[DFT-HSE06] WTe₃O₁₂ in R3̄, No. 148, temperature: 300: maximum directional lattice thermal conductivity κ_lat at T = 300 K (BTE with HSE06 force constants) = 37.02 W/m-K, mean phonon thermal conductivity κph at 300 K for isotopically pure material (Boltzmann transport, HSE06) = 29.27 W/m-K, relative weight of the four-phonon channel in the scattering of phonons that carry heat, from HSE06-based Boltzmann transport at 300 K = 3.0 %, mean free path above which phonons carry half of the heat at 300 K (Boltzmann transport, HSE06) = 70.1 nm, aa component of the lattice thermal conductivity tensor at 300 K (phonon Boltzmann equation, DFT-HSE06) = 24.74 W/m-K, lattice thermal conductivity along the b axis at 300 K from the Boltzmann transport equation with HSE06 = 24.74 W/m-K
[DFT-HSE06] Ca₂CuTeO₆ in P1̄, No. 2, temperature: 300 (remark: without scattering by spins): maximum directional lattice thermal conductivity κ_lat at T = 300 K (BTE with HSE06 force constants) = 4.28 W/m-K, mean phonon thermal conductivity κph at 300 K for isotopically pure material (Boltzmann transport, HSE06) = 3.57 W/m-K, aa component of the lattice thermal conductivity tensor at 300 K (phonon Boltzmann equation, DFT-HSE06) = 3.12 W/m-K, lattice thermal conductivity along the b axis at 300 K from the Boltzmann transport equation with HSE06 = 3.17 W/m-K, lattice part of the thermal conductivity parallel to c at 300 K (Boltzmann transport theory, HSE06 hybrid DFT) = 4.14 W/m-K
[DFT-HSE06] AlCr(BO₃)₂ in R3̄, No. 148, temperature: 300 (remark: without scattering by spins): maximum directional lattice thermal conductivity κ_lat at T = 300 K (BTE with HSE06 force constants) = 41.87 W/m-K, mean phonon thermal conductivity κph at 300 K for isotopically pure material (Boltzmann transport, HSE06) = 40.58 W/m-K, aa component of the lattice thermal conductivity tensor at 300 K (phonon Boltzmann equation, DFT-HSE06) = 41.87 W/m-K, lattice thermal conductivity along the b axis at 300 K from the Boltzmann transport equation with HSE06 = 41.87 W/m-K, lattice part of the thermal conductivity parallel to c at 300 K (Boltzmann transport theory, HSE06 hybrid DFT) = 35.87 W/m-K
[DFT-HSE06] ZnMnS₂ in P4̄m2, No. 115, temperature: 300 (remark: without scattering by spins): maximum directional lattice thermal conductivity κ_lat at T = 300 K (BTE with HSE06 force constants) = 24.59 W/m-K, mean phonon thermal conductivity κph at 300 K for isotopically pure material (Boltzmann transport, HSE06) = 25.42 W/m-K, aa component of the lattice thermal conductivity tensor at 300 K (phonon Boltzmann equation, DFT-HSE06) = 24.59 W/m-K, lattice thermal conductivity along the b axis at 300 K from the Boltzmann transport equation with HSE06 = 24.59 W/m-K, lattice part of the thermal conductivity parallel to c at 300 K (Boltzmann transport theory, HSE06 hybrid DFT) = 24.02 W/m-K
[DFT-HSE06] RaNiO₃ in P6₃/mmc, No. 194, temperature: 300: maximum directional lattice thermal conductivity κ_lat at T = 300 K (BTE with HSE06 force constants) = 56.98 W/m-K, mean phonon thermal conductivity κph at 300 K for isotopically pure material (Boltzmann transport, HSE06) = 22.07 W/m-K, relative weight of the four-phonon channel in the scattering of phonons that carry heat, from HSE06-based Boltzmann transport at 300 K = 14.5 %, mean free path above which phonons carry half of the heat at 300 K (Boltzmann transport, HSE06) = 33.8 nm, aa component of the lattice thermal conductivity tensor at 300 K (phonon Boltzmann equation, DFT-HSE06) = 1.78 W/m-K, lattice thermal conductivity along the b axis at 300 K from the Boltzmann transport equation with HSE06 = 1.78 W/m-K
[DFT-HSE06] GeSi2N4 in P21/m, temperature: 300: maximum directional lattice thermal conductivity κ_lat at T = 300 K (BTE with HSE06 force constants) = 170.54 W/m-K, mean phonon thermal conductivity κph at 300 K for isotopically pure material (Boltzmann transport, HSE06) = 115.27 W/m-K, relative weight of the four-phonon channel in the scattering of phonons that carry heat, from HSE06-based Boltzmann transport at 300 K = 2.0 %, mean free path above which phonons carry half of the heat at 300 K (Boltzmann transport, HSE06) = 240.1 nm, aa component of the lattice thermal conductivity tensor at 300 K (phonon Boltzmann equation, DFT-HSE06) = 67.31 W/m-K, lattice thermal conductivity along the b axis at 300 K from the Boltzmann transport equation with HSE06 = 170.54 W/m-K
[DFT-HSE06] CuBe2BSe4 in I-42m, temperature: 300: maximum directional lattice thermal conductivity κ_lat at T = 300 K (BTE with HSE06 force constants) = 18.78 W/m-K, mean phonon thermal conductivity κph at 300 K for isotopically pure material (Boltzmann transport, HSE06) = 20.04 W/m-K, relative weight of the four-phonon channel in the scattering of phonons that carry heat, from HSE06-based Boltzmann transport at 300 K = 8.1 %, mean free path above which phonons carry half of the heat at 300 K (Boltzmann transport, HSE06) = 183.3 nm, aa component of the lattice thermal conductivity tensor at 300 K (phonon Boltzmann equation, DFT-HSE06) = 18.08 W/m-K, lattice thermal conductivity along the b axis at 300 K from the Boltzmann transport equation with HSE06 = 18.08 W/m-K
[DFT-HSE06] niobium iron antimonide half-Heusler, temperature: 300: maximum directional lattice thermal conductivity κ_lat at T = 300 K (BTE with HSE06 force constants) = 33.18 W/m-K, mean phonon thermal conductivity κph at 300 K for isotopically pure material (Boltzmann transport, HSE06) = 33.54 W/m-K, relative weight of the four-phonon channel in the scattering of phonons that carry heat, from HSE06-based Boltzmann transport at 300 K = 3.2 %, mean free path above which phonons carry half of the heat at 300 K (Boltzmann transport, HSE06) = 55.6 nm, aa component of the lattice thermal conductivity tensor at 300 K (phonon Boltzmann equation, DFT-HSE06) = 33.18 W/m-K, lattice thermal conductivity along the b axis at 300 K from the Boltzmann transport equation with HSE06 = 33.18 W/m-K [measured: thermal conductivity 14 W/(m K) (polycrystal, 295 K, laser flash)]
[DFT-HSE06] wurtzite GaP in P63mc, temperature: 300: maximum directional lattice thermal conductivity κ_lat at T = 300 K (BTE with HSE06 force constants) = 116.55 W/m-K, mean phonon thermal conductivity κph at 300 K for isotopically pure material (Boltzmann transport, HSE06) = 126.12 W/m-K, relative weight of the four-phonon channel in the scattering of phonons that carry heat, from HSE06-based Boltzmann transport at 300 K = 19.6 %, mean free path above which phonons carry half of the heat at 300 K (Boltzmann transport, HSE06) = 1199.0 nm, aa component of the lattice thermal conductivity tensor at 300 K (phonon Boltzmann equation, DFT-HSE06) = 116.55 W/m-K, lattice thermal conductivity along the b axis at 300 K from the Boltzmann transport equation with HSE06 = 116.55 W/m-K [measured: GaP (F-43m): thermal conductivity 0.77 W/(cm K) (300 K, n-type)]
[DFT-HSE06] LiVO₂ in C2/m, No. 12, temperature: 300 (remark: without scattering by spins): maximum directional lattice thermal conductivity κ_lat at T = 300 K (BTE with HSE06 force constants) = 12.29 W/m-K, mean phonon thermal conductivity κph at 300 K for isotopically pure material (Boltzmann transport, HSE06) = 9.68 W/m-K, aa component of the lattice thermal conductivity tensor at 300 K (phonon Boltzmann equation, DFT-HSE06) = 11.41 W/m-K, lattice thermal conductivity along the b axis at 300 K from the Boltzmann transport equation with HSE06 = 12.29 W/m-K, lattice part of the thermal conductivity parallel to c at 300 K (Boltzmann transport theory, HSE06 hybrid DFT) = 5.73 W/m-K
[DFT-HSE06] GaAl₄P₅ in Cmc2₁, No. 36, temperature: 300, grain: 20: maximum directional lattice thermal conductivity κ_lat at T = 300 K (BTE with HSE06 force constants) = 45.37 W/m-K, mean phonon thermal conductivity κph at 300 K for isotopically pure material (Boltzmann transport, HSE06) = 40.51 W/m-K, relative weight of the four-phonon channel in the scattering of phonons that carry heat, from HSE06-based Boltzmann transport at 300 K = 5.9 %, mean free path above which phonons carry half of the heat at 300 K (Boltzmann transport, HSE06) = 491.4 nm, aa component of the lattice thermal conductivity tensor at 300 K (phonon Boltzmann equation, DFT-HSE06) = 33.61 W/m-K, lattice thermal conductivity along the b axis at 300 K from the Boltzmann transport equation with HSE06 = 40.92 W/m-K
[DFT-HSE06] GaHf₂SbO₈ in Immm, No. 71, temperature: 300: maximum directional lattice thermal conductivity κ_lat at T = 300 K (BTE with HSE06 force constants) = 19.59 W/m-K, mean phonon thermal conductivity κph at 300 K for isotopically pure material (Boltzmann transport, HSE06) = 17.49 W/m-K, relative weight of the four-phonon channel in the scattering of phonons that carry heat, from HSE06-based Boltzmann transport at 300 K = 4.6 %, mean free path above which phonons carry half of the heat at 300 K (Boltzmann transport, HSE06) = 56.2 nm, aa component of the lattice thermal conductivity tensor at 300 K (phonon Boltzmann equation, DFT-HSE06) = 17.54 W/m-K, lattice thermal conductivity along the b axis at 300 K from the Boltzmann transport equation with HSE06 = 15.00 W/m-K
[DFT-HSE06] KAgV2Te2O12 in P-3: maximum directional lattice thermal conductivity κ_lat at T = 300 K (BTE with HSE06 force constants) = 1.87 W/m-K
[DFT-HSE06] MgNiO₂ in P4/mmm, No. 123, temperature: 300, grain: 20 (remark: without scattering by spins): maximum directional lattice thermal conductivity κ_lat at T = 300 K (BTE with HSE06 force constants) = 44.38 W/m-K, mean phonon thermal conductivity κph at 300 K for isotopically pure material (Boltzmann transport, HSE06) = 45.41 W/m-K, aa component of the lattice thermal conductivity tensor at 300 K (phonon Boltzmann equation, DFT-HSE06) = 44.38 W/m-K, lattice thermal conductivity along the b axis at 300 K from the Boltzmann transport equation with HSE06 = 44.38 W/m-K, lattice part of the thermal conductivity parallel to c at 300 K (Boltzmann transport theory, HSE06 hybrid DFT) = 40.66 W/m-K
[DFT-HSE06] Sn2As5 in C2/m, temperature: 300: maximum directional lattice thermal conductivity κ_lat at T = 300 K (BTE with HSE06 force constants) = 16.53 W/m-K, mean phonon thermal conductivity κph at 300 K for isotopically pure material (Boltzmann transport, HSE06) = 7.15 W/m-K, relative weight of the four-phonon channel in the scattering of phonons that carry heat, from HSE06-based Boltzmann transport at 300 K = 10.3 %, mean free path above which phonons carry half of the heat at 300 K (Boltzmann transport, HSE06) = 41.6 nm, aa component of the lattice thermal conductivity tensor at 300 K (phonon Boltzmann equation, DFT-HSE06) = 2.77 W/m-K, lattice thermal conductivity along the b axis at 300 K from the Boltzmann transport equation with HSE06 = 16.53 W/m-K
[DFT-HSE06] Ba₃Lu₂In₂O₉ in R3, No. 146, temperature: 300: maximum directional lattice thermal conductivity κ_lat at T = 300 K (BTE with HSE06 force constants) = 1.95 W/m-K, mean phonon thermal conductivity κph at 300 K for isotopically pure material (Boltzmann transport, HSE06) = 1.85 W/m-K, relative weight of the four-phonon channel in the scattering of phonons that carry heat, from HSE06-based Boltzmann transport at 300 K = 13.1 %, mean free path above which phonons carry half of the heat at 300 K (Boltzmann transport, HSE06) = 27.0 nm, aa component of the lattice thermal conductivity tensor at 300 K (phonon Boltzmann equation, DFT-HSE06) = 1.95 W/m-K, lattice thermal conductivity along the b axis at 300 K from the Boltzmann transport equation with HSE06 = 1.95 W/m-K
[DFT-HSE06] ramsdellite TiO2 in Pnma: maximum directional lattice thermal conductivity κ_lat at T = 300 K (BTE with HSE06 force constants) = 9.17 W/m-K
[DFT-HSE06] ilmenite-type magnesium metastannate in R3̄, No. 148, temperature: 300: maximum directional lattice thermal conductivity κ_lat at T = 300 K (BTE with HSE06 force constants) = 13.43 W/m-K, mean phonon thermal conductivity κph at 300 K for isotopically pure material (Boltzmann transport, HSE06) = 13.39 W/m-K, relative weight of the four-phonon channel in the scattering of phonons that carry heat, from HSE06-based Boltzmann transport at 300 K = 3.8 %, mean free path above which phonons carry half of the heat at 300 K (Boltzmann transport, HSE06) = 85.5 nm, aa component of the lattice thermal conductivity tensor at 300 K (phonon Boltzmann equation, DFT-HSE06) = 13.43 W/m-K, lattice thermal conductivity along the b axis at 300 K from the Boltzmann transport equation with HSE06 = 13.43 W/m-K [measured: MgSnO3 (phase not stated): thermal conductivity 0.0808 W/(cm K) (321.7 K, bulk density 5.18 g/cm3, water absorption 0.26%)]
[DFT-HSE06] hexagonal yttrium oxysulfide, temperature: 300: maximum directional lattice thermal conductivity κ_lat at T = 300 K (BTE with HSE06 force constants) = 16.71 W/m-K, mean phonon thermal conductivity κph at 300 K for isotopically pure material (Boltzmann transport, HSE06) = 15.06 W/m-K, relative weight of the four-phonon channel in the scattering of phonons that carry heat, from HSE06-based Boltzmann transport at 300 K = 3.7 %, mean free path above which phonons carry half of the heat at 300 K (Boltzmann transport, HSE06) = 52.9 nm, aa component of the lattice thermal conductivity tensor at 300 K (phonon Boltzmann equation, DFT-HSE06) = 16.71 W/m-K, lattice thermal conductivity along the b axis at 300 K from the Boltzmann transport equation with HSE06 = 16.71 W/m-K
[DFT-HSE06] Be₂BO₂(BO₃) in Ima2, No. 46: maximum directional lattice thermal conductivity κ_lat at T = 300 K (BTE with HSE06 force constants) = 30.48 W/m-K
[DFT-HSE06] Zn₄SeS₃ in R3m, No. 160: maximum directional lattice thermal conductivity κ_lat at T = 300 K (BTE with HSE06 force constants) = 19.02 W/m-K
[DFT-HSE06] orthorhombic LuAP: maximum directional lattice thermal conductivity κ_lat at T = 300 K (BTE with HSE06 force constants) = 11.06 W/m-K
[DFT-HSE06] double perovskite strontium aluminum tantalate, temperature: 300, grain: 20: maximum directional lattice thermal conductivity κ_lat at T = 300 K (BTE with HSE06 force constants) = 8.41 W/m-K, mean phonon thermal conductivity κph at 300 K for isotopically pure material (Boltzmann transport, HSE06) = 8.43 W/m-K, relative weight of the four-phonon channel in the scattering of phonons that carry heat, from HSE06-based Boltzmann transport at 300 K = 17.5 %, mean free path above which phonons carry half of the heat at 300 K (Boltzmann transport, HSE06) = 6.4 nm, aa component of the lattice thermal conductivity tensor at 300 K (phonon Boltzmann equation, DFT-HSE06) = 8.41 W/m-K, lattice thermal conductivity along the b axis at 300 K from the Boltzmann transport equation with HSE06 = 8.41 W/m-K
[DFT-HSE06] BeB₂O₄ in R3̄, No. 148, temperature: 300: maximum directional lattice thermal conductivity κ_lat at T = 300 K (BTE with HSE06 force constants) = 132.98 W/m-K, mean phonon thermal conductivity κph at 300 K for isotopically pure material (Boltzmann transport, HSE06) = 101.90 W/m-K, relative weight of the four-phonon channel in the scattering of phonons that carry heat, from HSE06-based Boltzmann transport at 300 K = 2.0 %, mean free path above which phonons carry half of the heat at 300 K (Boltzmann transport, HSE06) = 309.8 nm, aa component of the lattice thermal conductivity tensor at 300 K (phonon Boltzmann equation, DFT-HSE06) = 83.62 W/m-K, lattice thermal conductivity along the b axis at 300 K from the Boltzmann transport equation with HSE06 = 83.62 W/m-K
[DFT-HSE06] AgAlSi₂As₄ in I4̄, No. 82, temperature: 300, grain: 50: maximum directional lattice thermal conductivity κ_lat at T = 300 K (BTE with HSE06 force constants) = 13.25 W/m-K, mean phonon thermal conductivity κph at 300 K for isotopically pure material (Boltzmann transport, HSE06) = 12.52 W/m-K, relative weight of the four-phonon channel in the scattering of phonons that carry heat, from HSE06-based Boltzmann transport at 300 K = 12.7 %, mean free path above which phonons carry half of the heat at 300 K (Boltzmann transport, HSE06) = 261.7 nm, aa component of the lattice thermal conductivity tensor at 300 K (phonon Boltzmann equation, DFT-HSE06) = 13.25 W/m-K, lattice thermal conductivity along the b axis at 300 K from the Boltzmann transport equation with HSE06 = 13.25 W/m-K
[DFT-HSE06] aluminum arsenate in Cmmm, No. 65, temperature: 300: maximum directional lattice thermal conductivity κ_lat at T = 300 K (BTE with HSE06 force constants) = 70.75 W/m-K, mean phonon thermal conductivity κph at 300 K for isotopically pure material (Boltzmann transport, HSE06) = 50.26 W/m-K, relative weight of the four-phonon channel in the scattering of phonons that carry heat, from HSE06-based Boltzmann transport at 300 K = 3.9 %, mean free path above which phonons carry half of the heat at 300 K (Boltzmann transport, HSE06) = 74.2 nm, aa component of the lattice thermal conductivity tensor at 300 K (phonon Boltzmann equation, DFT-HSE06) = 25.88 W/m-K, lattice thermal conductivity along the b axis at 300 K from the Boltzmann transport equation with HSE06 = 53.84 W/m-K
[DFT-HSE06] aluminum nitride in F4̄3m, No. 216, temperature: 300, grain: 20: maximum directional lattice thermal conductivity κ_lat at T = 300 K (BTE with HSE06 force constants) = 313.63 W/m-K, mean phonon thermal conductivity κph at 300 K for isotopically pure material (Boltzmann transport, HSE06) = 313.95 W/m-K, relative weight of the four-phonon channel in the scattering of phonons that carry heat, from HSE06-based Boltzmann transport at 300 K = 2.0 %, mean free path above which phonons carry half of the heat at 300 K (Boltzmann transport, HSE06) = 168.3 nm, aa component of the lattice thermal conductivity tensor at 300 K (phonon Boltzmann equation, DFT-HSE06) = 313.63 W/m-K, lattice thermal conductivity along the b axis at 300 K from the Boltzmann transport equation with HSE06 = 313.63 W/m-K [measured: AlN (phase not stated): thermal conductivity 181 W/(m K) (ceramic, sintered with 8% YF3, yttrium aluminate second phase)]
[DFT-HSE06] Zn₃CoS₄ in P4̄3m, No. 215, temperature: 300 (remark: without scattering by spins): maximum directional lattice thermal conductivity κ_lat at T = 300 K (BTE with HSE06 force constants) = 36.59 W/m-K, mean phonon thermal conductivity κph at 300 K for isotopically pure material (Boltzmann transport, HSE06) = 40.23 W/m-K, aa component of the lattice thermal conductivity tensor at 300 K (phonon Boltzmann equation, DFT-HSE06) = 36.59 W/m-K, lattice thermal conductivity along the b axis at 300 K from the Boltzmann transport equation with HSE06 = 36.59 W/m-K, lattice part of the thermal conductivity parallel to c at 300 K (Boltzmann transport theory, HSE06 hybrid DFT) = 36.59 W/m-K
[DFT-HSE06] MgZn₂O₃ in Cmc2₁, No. 36, temperature: 300: maximum directional lattice thermal conductivity κ_lat at T = 300 K (BTE with HSE06 force constants) = 33.03 W/m-K, mean phonon thermal conductivity κph at 300 K for isotopically pure material (Boltzmann transport, HSE06) = 31.38 W/m-K, relative weight of the four-phonon channel in the scattering of phonons that carry heat, from HSE06-based Boltzmann transport at 300 K = 5.6 %, mean free path above which phonons carry half of the heat at 300 K (Boltzmann transport, HSE06) = 171.1 nm, aa component of the lattice thermal conductivity tensor at 300 K (phonon Boltzmann equation, DFT-HSE06) = 27.46 W/m-K, lattice thermal conductivity along the b axis at 300 K from the Boltzmann transport equation with HSE06 = 28.29 W/m-K
[DFT-HSE06] Co2Al4O9 in P-3c1, temperature: 300: maximum directional lattice thermal conductivity κ_lat at T = 300 K (BTE with HSE06 force constants) = 35.31 W/m-K, mean phonon thermal conductivity κph at 300 K for isotopically pure material (Boltzmann transport, HSE06) = 35.30 W/m-K, relative weight of the four-phonon channel in the scattering of phonons that carry heat, from HSE06-based Boltzmann transport at 300 K = 1.8 %, mean free path above which phonons carry half of the heat at 300 K (Boltzmann transport, HSE06) = 99.2 nm, aa component of the lattice thermal conductivity tensor at 300 K (phonon Boltzmann equation, DFT-HSE06) = 34.77 W/m-K, lattice thermal conductivity along the b axis at 300 K from the Boltzmann transport equation with HSE06 = 34.77 W/m-K
[DFT-HSE06] rhombohedral perovskite lanthanum aluminate: maximum directional lattice thermal conductivity κ_lat at T = 300 K (BTE with HSE06 force constants) = 10.73 W/m-K
[DFT-HSE06] CaBi₃Ge₃As₅O₂₄ in P3, No. 143, temperature: 300: maximum directional lattice thermal conductivity κ_lat at T = 300 K (BTE with HSE06 force constants) = 7.45 W/m-K, mean phonon thermal conductivity κph at 300 K for isotopically pure material (Boltzmann transport, HSE06) = 5.99 W/m-K, relative weight of the four-phonon channel in the scattering of phonons that carry heat, from HSE06-based Boltzmann transport at 300 K = 4.8 %, mean free path above which phonons carry half of the heat at 300 K (Boltzmann transport, HSE06) = 21.5 nm, aa component of the lattice thermal conductivity tensor at 300 K (phonon Boltzmann equation, DFT-HSE06) = 7.45 W/m-K, lattice thermal conductivity along the b axis at 300 K from the Boltzmann transport equation with HSE06 = 7.45 W/m-K